Within DFT-PBEsol, VHfCN (R3m) (+2% uniaxial strain along [1-100]) is found to have a volume of 10.3 Å3/atom.
SrPb (Cmcm) (+2% uniaxial strain along [100], other dimensions held) was studied in MACE-MPA-0 (machine-learned potential), where its strain energy per atom equals 2.420 meV atom⁻¹ and its longitudinal stress in uniaxial tension (+) or compression (−) equals 1.034 GPa.
ordered MoTe0.5S1.5 (Cm) (+3% strain along [001], no Poisson relaxation) was studied in PBE+D3(BJ), where its m_e* equals 0.64 m_e.
NbTiS4 (P-6m2) was studied in r2SCAN+rVV10, where its lowest ω_opt(Γ) (< 0 if imaginary) equals 26.18 cm⁻¹.
In the lab, unstrained LuSi2 (P6/mmm) shows a volume of 16.44 Å³/atom (diffraction). AlB2-type lutetium disilicide (under biaxial strain of +1% in the (0001) plane) was studied in PBE+D3, where its volume equals 17.9 Å3/atom.
ordered Ge0.7Si0.3 (R3m) (+3% [0001] uniaxial strain) was studied in DFT-PBE (remark: doubtful: the gap is so narrow that the bands may be crossed or inverted), where its calculated minimum direct band gap equals 0.139 eV.
In3Cu5O4 (C2) was studied in SevenNet-l3i5 (machine-learned potential) (remark: without LO-TO splitting), where its highest phonon wavenumber at q = 0 (without LO–TO splitting) equals 574 cm⁻¹.
In experiments on NdAuAl4Ge2 (R-3m), a = 4.226, c = 31.359 Å (rhombohedral, triangular Nd layers, single crystal, hexagonal setting, X-ray diffraction). NdAuAl4Ge2 (R-3m) was studied in DFT-PBE, where its lattice parameter a equals 4.249 Å, its unit-cell parameter c equals 31.98 Å, its D_calc equals 5.921 g/cc, its mean NN distance equals 2.656 Å, its shortest Nd–neighbor distance in the first coordination shell equals 3.071 Å and its longest Nd bond length in the first coordination shell equals 3.071 Å.
Ta2MoReS8 (Cm) (-1.2% biaxial strain in the (100) plane) was studied in r2SCAN+D3(BJ), where its strain energy per atom equals 4.928 meV atom⁻¹ and its mean in-plane stress σ_∥ (positive = tensile) equals -3.378 GPa.
InGaTeSe (P2/m) (P = 3 GPa) was studied in DFT-PBE, where its average DOS within approximately ±0.4 eV of the Fermi level equals 0.378 states/eV per atom.
Within PBE0, CdAl2SnO6 (P-3m1) (-1.5% biaxial strain in the (0001) plane) is found to have a calculated minimum direct band gap of 1.338 eV.
Within PET-OMat-S (machine-learned potential), HfWNbN3 (Imm2) (P = 16 GPa) is found to have a volume of 10.6 Å3/atom.
Within PET-MAD-S 1.6 (machine-learned potential), KTlO2 (R-3m) is found to have a volume of 15.7 Å3/atom.
Within PET-OMat-S (machine-learned potential), Fe6Co6PtNi (P4mm) (under biaxial strain of +0.5% in the (100) plane) is found to have a volume of 11.8 Å3/atom.
GeSb2Se2Te2 (Imm2) was studied in PET-OMat-S (machine-learned potential) (remark: without LO-TO splitting), where its highest phonon wavenumber at q = 0 (without LO–TO splitting) equals 196 cm⁻¹.
NiCu2O4 (I41/a) was studied in DFT-PBE, where its average DOS within approximately ±0.4 eV of the Fermi level equals 0.540 states/eV per atom.
V3WO8 (P2/m) was studied in DFT-PBE, where its net magnetization equals 0.35 Bohr magnetons per atom.
Within r2SCAN+D3(BJ), WMoS3Se (Cm) is found to have a shortest W–neighbor distance in the first coordination shell of 2.397 Å and a longest W bond length in the first coordination shell of 2.524 Å.
In2AlN3 (I-4m2) (lattice fixed to that of Ga2AlN3) was studied in DFT-r2SCAN, where its calculated band gap E_g equals 1.50 eV.
Within DFT-PBE, RuNbN2 (P4/mmm) (P = 3 GPa) is found to have an average DOS within approximately ±0.2 eV of the Fermi level of 0.524 states/eV per atom and an average Fermi velocity of 4.042 10⁵ m/s.
Hf3ZrS6Se2 (Pm) (under biaxial strain of +3% in the (001) plane) was studied in DFT-HSE06, where its calculated minimum direct band gap equals 1.539 eV.
MgMn6Ga3As3 (P-6m2) (under biaxial strain of +2.4% in the (0001) plane) was studied in PET-OMat-S (machine-learned potential), where its strain energy per atom equals 13.25 meV atom⁻¹ and its mean in-plane stress σ_∥ (positive = tensile) equals 5.635 GPa.
Within GFN1-xTB (tight binding), Ge5Si7 (P3m1) (-1% biaxial strain in the (10-10) plane) is found to have a strain energy per atom of 2.287 meV atom⁻¹ and a mean in-plane stress σ_∥ (positive = tensile) of -1.595 GPa.
Experiment gives LaNbO4 (C2/c) a volume of 13.95 Å³/atom (diffraction). LaNbO4 (lanthanum niobate) (Cmmm) was studied in SevenNet-0 (machine-learned potential), where its volume equals 15.3 Å3/atom.